{"compound": "tetragonal Ba3In2O5Cl2", "space_group": "I4/mmm", "method": "HSE06", "calculated direct gap E_g^dir [eV]": 3.97}
{"compound": "orthorhombic TiSnO4", "space_group": "Cmm2", "method": "HSE06", "calculated direct gap E_g^dir [eV]": 3.57, "calculated energy gap including spin-orbit interaction [eV]": 3.57}
{"compound": "rhombohedral ScInTe3", "space_group": "R3m", "method": "HSE06", "calculated direct gap E_g^dir [eV]": 1.76}
{"compound": "orthorhombic C2Cl4F2", "space_group": "Pnma", "method": "HSE06", "calculated direct gap E_g^dir [eV]": 6.56}
{"compound": "Ba2Cu2ThS5", "space_group": "C2/m", "method": "HSE06", "calculated direct gap E_g^dir [eV]": 1.76}
{"compound": "triclinic BiTaO4", "experimental value": "band gap 3.06 eV (powder, UV-vis diffuse reflectance)", "method": "HSE06", "calculated direct gap E_g^dir [eV]": 4.20, "calculated energy gap including spin-orbit interaction [eV]": 3.80}
{"compound": "orthorhombic Cd2BeTe3", "space_group": "Cmc21", "method": "HSE06", "calculated direct gap E_g^dir [eV]": 2.26, "calculated energy gap including spin-orbit interaction [eV]": 1.96, "mass per unit volume [g/cm3]": 5.64, "E_hull (compound itself excluded from the hull) [meV per atom]": 22}
{"compound": "monoclinic LaScGe2O7", "space_group": "C2", "method": "HSE06", "calculated direct gap E_g^dir [eV]": 5.77, "calculated energy gap including spin-orbit interaction [eV]": 5.77}
{"compound": "orthorhombic Li3RhH4", "space_group": "Cmcm", "method": "HSE06+D3", "calculated direct gap E_g^dir [eV]": 1.08, "mass per unit volume [g/cm3]": 3.19, "E_hull (compound itself excluded from the hull) [meV per atom]": 26}
{"compound": "rhombohedral ScAs3S6", "space_group": "R-3", "method": "HSE06", "calculated direct gap E_g^dir [eV]": 2.48, "calculated energy gap including spin-orbit interaction [eV]": 2.39}
{"compound": "MgZnTi2O6", "space_group": "R3", "method": "HSE06", "calculated direct gap E_g^dir [eV]": 5.10, "mass per unit volume [g/cm3]": 4.56, "E_hull (compound itself excluded from the hull) [meV per atom]": 17}
{"compound": "ilmenite-type LiNbO3", "space_group": "R-3", "experimental value": "LiNbO3 (R3c): smallest direct gap 4.0 eV (single crystal, 298 K, direct transition), density 4.64 g/cm³ (298 K); LiNbO3 (phase not stated): band gap 4.19 eV (6 K, indirect, optical absorption)", "method": "HSE06", "calculated direct gap E_g^dir [eV]": 5.61, "calculated energy gap including spin-orbit interaction [eV]": 5.61, "mass per unit volume [g/cm3]": 4.40, "E_hull (compound itself excluded from the hull) [meV per atom]": 24}